First-principles data

InGa2B3N6 in P3m1 | PET-MAD-S 1.6 (machine-learned potential) | formation energy per atom: -0.4 eV per atom
RuCoSi4 in P4/mmm | r2SCAN meta-GGA | average DOS within approximately ±0.2 eV of the Fermi level: 0.357 states/eV per atom | GH: 69.53 GPa | aggregate Young's modulus Y (VRH): 186.5 GPa | elastic stiffness constant C11: 271.8 GPa | elastic stiffness constant C12: 126.4 GPa | elastic stiffness constant C13: 178.6 GPa
Ba3MgNb2O9 in P-3m1, at 2.5 GPa | PET-OMat-S (machine-learned potential) | V/N: 14 Å3/atom; vs experiment: Ba3MgNb2O9 (P-3m1) at ambient pressure: volume = 13.65 Å³/atom (diffraction)
SnS, sheet | WC | hole eff. mass (directional harmonic avg.): 0.157 m_0
ZrTaNb5N7 in Cm | DFT (PBE) | V/N: 11 Å3/atom
ordered Ta0.5Nb0.5P in Imm2 | MACE-MPA-0 (machine-learned potential) | softest optical mode frequency at q = 0 (negative if unstable): 122.4 cm-1
SbAlPAs in Pmm2 | DFT (PBEsol) | average DOS within approximately ±0.2 eV of the Fermi level: 0.247 states/eV per atom
BiCl3, sheet, -1.2% biaxial strain in its plane | DFT (PBE) | E_vac − E_VBM: 7.4 eV
ordered Hf0.75Ti0.25O2 in P4/mmm | DFT (PBEsol) | calculated Eg (direct): 1.398 eV
NbW3S8, free-standing 2D crystal | RPBE | WF: 5.6 eV
YScInN3 in P3m1 | DFT (PBE) (remark: without LO-TO splitting) | highest-frequency Γ mode without LO–TO splitting: 574 cm-1
ordered Hf0.5Zr0.5W0.5Mo1.5 in R3m, +3% equibiaxial strain in (0001), other strain components zero | optB86b-vdW | average DOS within approximately ±0.2 eV of the Fermi level: 0.538 states/eV per atom
In2AlAs3 in I-4m2 | PBE+D3(BJ) | V/N: 26 Å3/atom
Ca2AsCl in P3m1 | WC | conduction-band effective mass: 0.32 m_0
YAl3O6 in Cm, lattice fixed to that of ScAl3O6 | vdW-DF | calculated band-gap energy: 4.4 eV
cubic strontium hafnium oxide, at a pressure of 5 GPa | RPBE (remark: without LO-TO splitting) | highest-frequency Γ mode without LO–TO splitting: 593 cm-1
ordered InSe0.5S0.5, free-standing 2D crystal, under an in-plane biaxial strain of +3% | DFT (PBE) | calculated band-gap energy: 1.0 eV
PbSi5N8 in R-3m, (0001) biaxial strain, ε = +3% | DFT (PBEsol) | V/N: 10 Å3/atom
Cu4O3 in I41/amd, +1.2% biaxial strain in the (001) plane | MACE-MPA-0 (machine-learned potential) | V/N: 12 Å3/atom; vs experiment: unstrained Cu4O3 (I41/amd): volume = 12.09 Å³/atom (diffraction)
LuNbSi2 in Pmc21 | PET-OMAD-S (machine-learned potential) | formation energy per atom: -0.7 eV per atom
Nb6BiSb in Pm-3 | PET-MAD-S 1.6 (machine-learned potential) | bulk elastic modulus: 148 GPa
Co2Ni in Cm, +3% uniaxial strain parallel to [001] | DFT (PBEsol) | average DOS within approximately ±0.2 eV of the Fermi level: 0.961 states/eV per atom | electron spin polarization in an energy window around EF: -68.79 % | largest single-site spin moment (m_max): 1.635 Bohr magnetons | ΔE vs. the undeformed cell: 7.465 meV/atom | longitudinal stress in uniaxial tension (+) or compression (−): 7.754 GPa
MnCoNi2 in F-43m | DFT (PBE) | average DOS within approximately ±0.2 eV of the Fermi level: 1.460 states/eV per atom | ⟨vF⟩: 1.481 10⁵ m/s | electron spin polarization in an energy window around EF: -55.04 % | largest single-site spin moment (m_max): 3.073 Bohr magnetons
AgCrSSe in R3m, +1.5% uniaxial strain parallel to [0001] | PBEsol+U | largest single-site spin moment (m_max): 3.049 Bohr magnetons
ordered In0.75Al0.25As in Pmm2 | DFT (PBEsol) | V/N: 27 Å3/atom
Mg4ZnO5 in I4/m | r2SCAN meta-GGA | conduction-band effective mass: 0.35 m_0
tin(IV) oxide in P3221 | DFT (PBE) | V/N: 18 Å3/atom; vs experiment: SnO2 (P42/mnm): volume = 11.91 Å³/atom (diffraction)
SnSiGe2 in I-42d, +2% uniaxial strain along [001] | DFT (PBEsol) | calculated band-gap energy: 0.0 eV
LiMnF3 in R-3c | WC (remark: not the ground state) | largest single-site spin moment (m_max): 4.494 Bohr magnetons
Mn6RuPdN2 in P4/mmm | DFT (PBE) (remark: doubtful) | average DOS within approximately ±0.2 eV of the Fermi level: 0.715 states/eV per atom | electron spin polarization in an energy window around EF: 11.89 % | largest single-site spin moment (m_max): 3.304 Bohr magnetons
BO2N, free-standing 2D crystal, εyy = +1%, other strain components zero, y in-plane and ⊥ shortest lattice vector | PBE0@PBE | calculated Eg (direct): 3.235 eV
FeZnO2 in P-6m2, lattice fixed to that of MnZnO2 | vdW-DF-cx | average DOS within approximately ±0.2 eV of the Fermi level: 0.783 states/eV per atom | ⟨vF⟩: 1.678 10⁵ m/s | electron spin polarization in an energy window around EF: -96.37 % | largest single-site spin moment (m_max): 3.660 Bohr magnetons